Simulation summary

formula	space group	system	method	remark	result	experiment
barium zirconium tin oxide Ba2ZrSnO6	No. 123	-	MACE-MPA-0 (machine-learned potential)	-	volume 15 Å³/atom	-
ordered Sn0.5Si0.5O2	No. 65	(010) biaxial strain, ε = +1%	DFT-PBEsol	without LO-TO splitting	highest zone-center phonon 807 cm-1	-
lanthanum bismuth aluminum oxide LaBiAl2O6	No. 125	-	r2SCAN+rVV10	-	theoretical band gap 3.4 eV	-
InBN2	No. 160	pressure: 2 GPa	DFT-PBE	-	lattice constant a 3.075 Å; lattice constant c 15.59 Å; density 5.998 g/cm³; mean distance to the nearest neighbour 1.708 Å; shortest distance from In to its first shell of neighbours 2.080 Å; longest distance from In to its first shell of neighbours 2.131 Å	-
Fe3NiB2	Fmm2	-2% biaxial strain in the (001) plane	DFT-PBEsol	-	density of states within about 0.2 eV of the Fermi level 0.819 states/eV per atom; spin polarisation near the Fermi level -5.75 %; largest spin moment on one atom 1.677 μB	-
cobalt nickel silicide CoNi2Si6	No. 164	(0001) biaxial strain, ε = +0.75%	revPBE	-	theoretical band gap 0.0 eV	-
rhombohedral Sb2Se3	-	-	PET-OMAD-S+D3(BJ) (machine-learned potential)	-	volume 25 Å³/atom	Sb2Se3 (Pnma): volume = 27.09 Å³/atom (diffraction)
ruthenium cobalt nickel silicide RuCo2Ni2Si10	No. 166	-	SevenNet-0 (machine-learned potential)	-	shear modulus (Hill average) 18.20 GPa; Young's modulus (Hill average) 52.71 GPa; elastic constant C11 187.6 GPa; elastic constant C12 149.6 GPa; elastic constant C13 158.8 GPa; elastic constant C33 217.9 GPa	-